α-trisilicon tetranitride [P31c] | CAM-B3LYP | calculated bandgap energy 9.51 eV; vs experimental value: optical gap 5.6 eV (powder, diffuse reflectance edge)
CaMn2P2 [P-3m1], +1.5% uniaxial strain along [0001], other dimensions held | HISS (remark: doubtful) | calculated bandgap energy 0.58 eV
ordered Cd0.4Zn0.6Te [I-4m2] | LDA | calculated bandgap energy 1.07 eV; vs experimental value: Cd0.4Zn0.6Te (alloy, zincblende, F-43m): optical gap 1.7 eV (film, direct, thermally evaporated, annealed at 400 C in Ar, UV-VIS-NIR spectroscopy)
Sr3Ca3PbS8 [R-3m] | HSE06 | calculated bandgap energy 1.05 eV
BaBi2O4 [R-3m] | HSE06 | calculated bandgap energy 2.04 eV
YSH [P-6m2], +0.8% biaxial strain in the (11-20) plane | DD-r²SCANH | calculated bandgap energy 2.92 eV
CuHg2GaS4 [I-42m] | LDA | calculated bandgap energy 0.00 eV
Sc3MgO [Pm-3m], on the lattice of Sc3ZnO | r²SCAN | calculated bandgap energy 0.00 eV
Mg2HgSeTe2 [P1] | HSE06 | calculated bandgap energy 1.86 eV
Pt2GeO6 [C2/m] | evGW0@r²SCAN | calculated bandgap energy 3.46 eV
MoAlC [P4/nmm], on the lattice of NbAlC | r²SCAN | calculated bandgap energy 0.00 eV
Nb2Mo2CN3 [Pm] | HSE06 | calculated bandgap energy 0.00 eV
Cd2Mg2SeTe3 [P3m1], +3% shear strain between [1-100] and [11-20] | HSE06 | calculated bandgap energy 1.95 eV
Sb2AsS2 [C2/m], at 2 GPa | rVV10 | calculated bandgap energy 0.00 eV
ordered Ba0.25Sr0.75O [Pm-3m], at 6 GPa | LDA | calculated bandgap energy 2.14 eV
Ge9C [R3m], +0.8% uniaxial strain along [0001] | HSE06 | calculated bandgap energy 0.00 eV
Ta7Mo [Cmmm], -2.4% biaxial strain in the (010) plane, other dimensions held | PBEsol | calculated bandgap energy 0.00 eV
BeZn3Se2Te2 [Pmm2], at 1.5 GPa | HSE06 | calculated bandgap energy 2.44 eV
Zn3Cd2In2S8 [F222], -3.6% biaxial strain in the (001) plane | LDA (VWN) | calculated bandgap energy 1.01 eV
Cs2KCu3As2 [R-3m] | TM | calculated bandgap energy 1.47 eV
Pt4Ni6LiAu [I4/mmm] | PBEsol | calculated bandgap energy 0.00 eV
LaO2 [I4/mmm] | HSE06 | calculated bandgap energy 0.00 eV
InAl5As3P3 [P3m1], -2% biaxial strain in the (0001) plane | HSE06 | calculated bandgap energy 0.99 eV
Ti3GaC [Cmcm], -2.4% uniaxial strain along [001] | HSE06 | calculated bandgap energy 0.00 eV